{"formula": "ErPdTl", "sg": "P-62m", "xc": "DFT (r2SCAN)", "remark": "metallic, and in good metals electrons carry most of the heat", "bulk/shear modulus ratio": 3.06, "longitudinal sound velocity [km s⁻¹]": 3.35, "speed of sound (transverse waves) [km s⁻¹]": 1.60, "vm [km s⁻¹]": 1.80, "θ_Debye [K]": 193, "minimum lattice thermal conductivity κ_min [W m-1 K-1]": 0.47}
{"formula": "CaN2Zr", "sg": "R-3m", "xc": "DFT (r2SCAN)", "bulk/shear modulus ratio": 1.31, "longitudinal sound velocity [km s⁻¹]": 8.42, "speed of sound (transverse waves) [km s⁻¹]": 5.18, "vm [km s⁻¹]": 5.71, "θ_Debye [K]": 718, "minimum lattice thermal conductivity κ_min [W m-1 K-1]": 1.9}
{"formula": "LiYbAlF6", "sg": "P-31c", "xc": "DFT (r2SCAN)", "bulk/shear modulus ratio": 2.00, "longitudinal sound velocity [km s⁻¹]": 4.99, "speed of sound (transverse waves) [km s⁻¹]": 2.74, "vm [km s⁻¹]": 3.05, "θ_Debye [K]": 398, "minimum lattice thermal conductivity κ_min [W m-1 K-1]": 1.1}
{"formula": "CaSn6Sr2", "sg": "C2/m", "xc": "DFT (r2SCAN)", "remark": "metallic, and in good metals electrons carry most of the heat", "bulk/shear modulus ratio": 2.79, "longitudinal sound velocity [km s⁻¹]": 3.18, "speed of sound (transverse waves) [km s⁻¹]": 1.57, "vm [km s⁻¹]": 1.76, "θ_Debye [K]": 167, "minimum lattice thermal conductivity κ_min [W m-1 K-1]": 0.36}
{"formula": "AlF5Mg", "sg": "Immm", "xc": "DFT (r2SCAN)", "bulk/shear modulus ratio": 2.13, "longitudinal sound velocity [km s⁻¹]": 7.62, "speed of sound (transverse waves) [km s⁻¹]": 4.10, "vm [km s⁻¹]": 4.57, "θ_Debye [K]": 607, "minimum lattice thermal conductivity κ_min [W m-1 K-1]": 1.7}
{"formula": "CoLa4", "sg": "I4_1/amd", "xc": "DFT (r2SCAN)", "remark": "metallic, and in good metals electrons carry most of the heat", "bulk/shear modulus ratio": 2.22, "longitudinal sound velocity [km s⁻¹]": 2.78, "speed of sound (transverse waves) [km s⁻¹]": 1.47, "vm [km s⁻¹]": 1.65, "θ_Debye [K]": 153, "minimum lattice thermal conductivity κ_min [W m-1 K-1]": 0.31}
{"formula": "MnPd12V3", "sg": "P4/mmm", "xc": "DFT (r2SCAN)", "remark": "metallic, and in good metals electrons carry most of the heat", "bulk/shear modulus ratio": 2.38, "longitudinal sound velocity [km s⁻¹]": 5.11, "speed of sound (transverse waves) [km s⁻¹]": 2.65, "vm [km s⁻¹]": 2.96, "θ_Debye [K]": 361, "minimum lattice thermal conductivity κ_min [W m-1 K-1]": 0.97}
{"formula": "Mn4Sm3Sn4", "sg": "Immm", "xc": "DFT (r2SCAN)", "remark": "metallic, and in good metals electrons carry most of the heat", "bulk/shear modulus ratio": 1.58, "longitudinal sound velocity [km s⁻¹]": 4.22, "speed of sound (transverse waves) [km s⁻¹]": 2.48, "vm [km s⁻¹]": 2.74, "θ_Debye [K]": 287, "minimum lattice thermal conductivity κ_min [W m-1 K-1]": 0.63}
{"formula": "Ni2CrTe3", "sg": "P21/m", "xc": "r2SCAN+rVV10", "remark": "metallic, and in good metals electrons carry most of the heat", "bulk/shear modulus ratio": 1.70, "longitudinal sound velocity [km s⁻¹]": 2.96, "speed of sound (transverse waves) [km s⁻¹]": 1.70, "vm [km s⁻¹]": 1.89, "θ_Debye [K]": 200, "minimum lattice thermal conductivity κ_min [W m-1 K-1]": 0.45}
{"formula": "F5FeSr", "sg": "C2/c", "xc": "r2SCAN+U", "bulk/shear modulus ratio": 2.67, "longitudinal sound velocity [km s⁻¹]": 5.40, "speed of sound (transverse waves) [km s⁻¹]": 2.70, "vm [km s⁻¹]": 3.03, "θ_Debye [K]": 357, "minimum lattice thermal conductivity κ_min [W m-1 K-1]": 0.94}
{"formula": "AgGaTe2", "sg": "P2_1/c", "xc": "r2SCAN+rVV10", "bulk/shear modulus ratio": 2.70, "longitudinal sound velocity [km s⁻¹]": 3.26, "speed of sound (transverse waves) [km s⁻¹]": 1.63, "vm [km s⁻¹]": 1.82, "θ_Debye [K]": 176, "minimum lattice thermal conductivity κ_min [W m-1 K-1]": 0.38, "observed": "AgGaTe2 (I-42d): longitudinal speed of sound = 2.99 km/s; AgGaTe2 (chalcopyrite, I-42d): Debye temperature = 212 K"}
{"formula": "CrH2", "sg": "I4/mmm", "xc": "DFT (r2SCAN)", "remark": "metallic, and in good metals electrons carry most of the heat", "bulk/shear modulus ratio": 1.60, "longitudinal sound velocity [km s⁻¹]": 6.42, "speed of sound (transverse waves) [km s⁻¹]": 3.75, "vm [km s⁻¹]": 4.16, "θ_Debye [K]": 656, "minimum lattice thermal conductivity κ_min [W m-1 K-1]": 2.2}
{"formula": "Fe2Si2Yb", "sg": "I4/mmm", "xc": "DFT (r2SCAN)", "remark": "metallic, and in good metals electrons carry most of the heat", "bulk/shear modulus ratio": 1.99, "longitudinal sound velocity [km s⁻¹]": 4.84, "speed of sound (transverse waves) [km s⁻¹]": 2.66, "vm [km s⁻¹]": 2.96, "θ_Debye [K]": 355, "minimum lattice thermal conductivity κ_min [W m-1 K-1]": 0.92}
{"formula": "Ca2P3Pt7Ti", "sg": "I-4m2", "xc": "DFT (r2SCAN)", "remark": "metallic, and in good metals electrons carry most of the heat", "bulk/shear modulus ratio": 2.99, "longitudinal sound velocity [km s⁻¹]": 4.46, "speed of sound (transverse waves) [km s⁻¹]": 2.14, "vm [km s⁻¹]": 2.41, "θ_Debye [K]": 280, "minimum lattice thermal conductivity κ_min [W m-1 K-1]": 0.74}
{"formula": "hexagonal BiNa3", "sg": "P6_3/mmc", "xc": "r2SCAN+rVV10", "bulk/shear modulus ratio": 1.52, "longitudinal sound velocity [km s⁻¹]": 3.11, "speed of sound (transverse waves) [km s⁻¹]": 1.84, "vm [km s⁻¹]": 2.04, "θ_Debye [K]": 195, "minimum lattice thermal conductivity κ_min [W m-1 K-1]": 0.39}
{"formula": "Ca4N2S", "sg": "Cmcm", "xc": "DFT (r2SCAN)", "bulk/shear modulus ratio": 1.73, "longitudinal sound velocity [km s⁻¹]": 6.77, "speed of sound (transverse waves) [km s⁻¹]": 3.87, "vm [km s⁻¹]": 4.30, "θ_Debye [K]": 480, "minimum lattice thermal conductivity κ_min [W m-1 K-1]": 1.1}
{"formula": "Nb2O2(SO4)3", "sg": "Pna21", "xc": "DFT (r2SCAN)", "bulk/shear modulus ratio": 1.74, "longitudinal sound velocity [km s⁻¹]": 4.73, "speed of sound (transverse waves) [km s⁻¹]": 2.70, "vm [km s⁻¹]": 3.00, "θ_Debye [K]": 374, "minimum lattice thermal conductivity κ_min [W m-1 K-1]": 0.99}
{"formula": "Ag4AuY5", "sg": "P4/mmm", "xc": "DFT (r2SCAN)", "remark": "metallic, and in good metals electrons carry most of the heat", "bulk/shear modulus ratio": 2.45, "longitudinal sound velocity [km s⁻¹]": 3.96, "speed of sound (transverse waves) [km s⁻¹]": 2.03, "vm [km s⁻¹]": 2.28, "θ_Debye [K]": 236, "minimum lattice thermal conductivity κ_min [W m-1 K-1]": 0.54}
{"formula": "VNi5Zn4", "sg": "P4/mmm", "xc": "DFT (r2SCAN)", "remark": "metallic, and in good metals electrons carry most of the heat", "bulk/shear modulus ratio": 2.40, "longitudinal sound velocity [km s⁻¹]": 5.67, "speed of sound (transverse waves) [km s⁻¹]": 2.93, "vm [km s⁻¹]": 3.29, "θ_Debye [K]": 432, "minimum lattice thermal conductivity κ_min [W m-1 K-1]": 1.3}
{"formula": "Sn2(SO4)F2·H2O", "sg": "P2_1/c", "xc": "r2SCAN+rVV10", "bulk/shear modulus ratio": 1.65, "longitudinal sound velocity [km s⁻¹]": 3.36, "speed of sound (transverse waves) [km s⁻¹]": 1.95, "vm [km s⁻¹]": 2.16, "θ_Debye [K]": 274, "minimum lattice thermal conductivity κ_min [W m-1 K-1]": 0.73}
{"formula": "Sr5CaMg4", "sg": "P4/mmm", "xc": "DFT (r2SCAN)", "remark": "metallic, and in good metals electrons carry most of the heat", "bulk/shear modulus ratio": 1.58, "longitudinal sound velocity [km s⁻¹]": 3.79, "speed of sound (transverse waves) [km s⁻¹]": 2.22, "vm [km s⁻¹]": 2.46, "θ_Debye [K]": 215, "minimum lattice thermal conductivity κ_min [W m-1 K-1]": 0.39}
{"formula": "Mn3Si5Tb2", "sg": "P4/mnc", "xc": "DFT (r2SCAN)", "remark": "metallic, and in good metals electrons carry most of the heat", "bulk/shear modulus ratio": 1.17, "longitudinal sound velocity [km s⁻¹]": 5.85, "speed of sound (transverse waves) [km s⁻¹]": 3.70, "vm [km s⁻¹]": 4.07, "θ_Debye [K]": 485, "minimum lattice thermal conductivity κ_min [W m-1 K-1]": 1.2}
{"formula": "Ge3La2Rh4Sn", "sg": "P-4m2", "xc": "DFT (r2SCAN)", "remark": "metallic, and in good metals electrons carry most of the heat", "bulk/shear modulus ratio": 2.93, "longitudinal sound velocity [km s⁻¹]": 4.73, "speed of sound (transverse waves) [km s⁻¹]": 2.29, "vm [km s⁻¹]": 2.57, "θ_Debye [K]": 286, "minimum lattice thermal conductivity κ_min [W m-1 K-1]": 0.72}
{"formula": "Mn6Si5", "sg": "Ibam", "xc": "DFT (r2SCAN)", "remark": "metallic, and in good metals electrons carry most of the heat", "bulk/shear modulus ratio": 1.67, "longitudinal sound velocity [km s⁻¹]": 7.00, "speed of sound (transverse waves) [km s⁻¹]": 4.04, "vm [km s⁻¹]": 4.48, "θ_Debye [K]": 578, "minimum lattice thermal conductivity κ_min [W m-1 K-1]": 1.6}